When AgMnO2 in P63/mmc is calculated with DFT-PBEsol (remark: not the ground state), the computed band gap is 0.00 eV. As measured, AgMnO2 (C2/m) has a band gap of 1.43 eV (powder, indirect optical transition).

When orthorhombic In2Te3 in Imm2 (under uniaxial strain of +1% in the [001] direction) is calculated with PW91 (remark: doubtful: the gap is so narrow that the bands may be crossed or inverted), the computed band gap is 0.08 eV. When unstrained In2Te3 (sphalerite, F-43m) is measured, the band gap is 1.04 eV.

When hcp Fe in P63/mmc (under uniaxial strain of +1.5% in the [11-20] direction) is calculated with AM05 (remark: doubtful), the computed band gap is 0.00 eV. Experimentally, unstrained Fe (Im-3m) has a band gap of 0 eV (a metal, no gap).

We ran DFT-r2SCAN on cubic RbI in Fm-3m (using the RbBr cell parameters) and found that its computed band gap is 4.89 eV. When unstrained RbI (rocksalt, Fm-3m) is measured, the band gap is 6.1 eV.